Computed values

Experiment gives unstrained InGaZnO4 (phase not stated) a band gap of 3.4 eV. According to optB88-vdW, InGaZnO4 in No. 160 (-1% (11-20) biaxial strain) has a calculated VBM–CBM gap of 1.3 eV.
According to AM05, MgSc2SnO6 in No. 146 (under 4 GPa) has a calculated VBM–CBM gap of 4.0 eV.
Measurements on LaVO4 (P21/c) find an optical gap of 3.4 eV (roughly, from a Tauc plot that assumes an indirect gap, at room temperature, by diffuse reflectance, on a polycrystal). According to DFT (r2SCAN), LaVO4 in No. 88 (under 1.5 GPa) has a calculated VBM–CBM gap of 3.5 eV.
At the hybrid DFT (HSE06) level, Al2SSe2 in Cc (+1% biaxial strain in the (010) plane) shows a calculated VBM–CBM gap of 3.5 eV.
According to HISS, TaRh2Ga in I4/mmm has a calculated VBM–CBM gap of 0.0 eV.
When unstrained Ni3In (P63/mmc) is measured, the band gap is 0 eV (a metal, no gap). At the HISS level, Ni3In in No. 194 (under uniaxial strain of -2.4% in the [1-100] direction) (remark: doubtful: the cell isn't fully relaxed) shows a calculated VBM–CBM gap of 0.0 eV.
According to LDA (VWN), Mg3Ir2Ag in No. 123 has a calculated VBM–CBM gap of 0.0 eV.
At the DFT (r2SCAN) level, LaHfPt2Ge2 in P-3m1 shows a calculated VBM–CBM gap of 0.0 eV.
In experiments on Cs2PtI6 (Fm-3m), the optical gap is 1.3 eV (powder, UV-vis-NIR with integrating sphere). According to hybrid DFT (HSE06), vacancy-ordered double perovskite Cs2PtI6 has a calculated VBM–CBM gap of 1.5 eV.
At the GW (G0W0 from r2SCAN) level, SrGa2P2 in P63/mmc (on the lattice of SrAl2P2) shows a calculated VBM–CBM gap of 0.9 eV.
According to GW (G0W0 from PBEsol), BiSeCl in P63mc has a calculated VBM–CBM gap of 1.9 eV.
Experiment gives SiSe2 (phase not stated) at ambient pressure a band gap of 2.4 eV. According to MVS, SiSe2 in I-42d (at 1.5 GPa) has a calculated VBM–CBM gap of 3.1 eV.